Calculated properties

Task: estimate the DFT (r2SCAN) result for InZnRh2V2 in P4mm (remark: doubtful).
Answer: near-Fermi-level density of states (DOS, window half-width ≈ 0.4 eV) 0.805 states/eV per atom

As measured, unstrained In2Au (Fm-3m) has a volume of 22.91 Å³/atom (diffraction).
Task: estimate the DFT (r2SCAN) result for In2Au in Fm-3m (-0.8% uniaxial strain along [111]).
Answer: cell volume per atom 23.7 Å3/atom